According to LDA, ordered Ga₀.₂Al₀.₈N (space group I4̄) has a theoretical E_gap of 3.29 eV.
According to HSE06+D3(BJ), S₃SeVZr (space group Cm) has a volume per atom of 19.8 Å^3/atom.
According to BEEF-vdW, Ga₂NP (space group P3m1) has a heat of formation of -0.19 eV/atom.
At the r²SCAN level, W2AuPd3 (space group Pmm2) shows a crystallographic density Dx of 16.07 g/cc, a mean NN distance of 2.704 Å, a lattice parameter a of 2.769 Å, a b-axis length of 3.999 Å, a length of lattice vector c of 8.245 Å and an Au-site bond length averaged over the 12 nearest neighbours of 2.803 Å.
According to HISS, AlAsGa₄Sb₄ (space group R3m) has a volume per atom of 27.3 Å^3/atom.
According to HSE06, AgAsNa₂ (space group Cmcm) has a theoretical Eg^dir of 1.187 eV.
According to Stillinger-Weber (force field), Cd₂SeTe₃Zn₂ (space group C2) (remark: without LO-TO splitting) has a highest Γ-point phonon frequency of 298 cm-1.
According to r²SCAN, As₄GaIn₄P (space group Imm2) (remark: without LO-TO splitting) has a highest Γ-point phonon frequency of 318 cm-1.
According to r²SCAN, Co₂GaSc₃ (space group P4/mmm) has a heat of formation of -0.48 eV/atom.
According to r²SCAN, AlKS₂ (space group C2) has a heat of formation of -1.49 eV/atom.
According to DSH, MgTe (space group F-43m) (+2.4% uniaxial strain along [001], other dimensions held) has a theoretical E_gap of 3.57 eV. Experiment gives unstrained MgTe (F-43m) a band gap of 3.6 eV.
At the GGA-PBEsol level, Ca4Sn2SeO7 (space group Pm) shows a heat of formation of -2.32 eV/atom.
At the PET-OMat-S (machine-learned potential) level, Fe₂Se₃ (space group R3̄c) shows an arithmetic mean of the Voigt and Reuss shear moduli of 66.18 GPa, an aggregate Young's modulus Y (VRH) of 162.1 GPa, a C11 of 199.3 GPa, a C12 of 71.94 GPa, a C13 of 62.79 GPa and a C33 of 120.3 GPa.
At the r2SCAN0 level, PbZn3S3Te (space group P3m1) shows a theoretical E_gap of 1.64 eV.
According to HSE06, MgMnPt₂ (space group Pmmm) has a net spin moment of 0.00 Bohr magnetons per atom.
According to GGA-PBEsol, Rh2PtNiAl4 (space group R-3m) has a volume per atom of 13.1 Å^3/atom.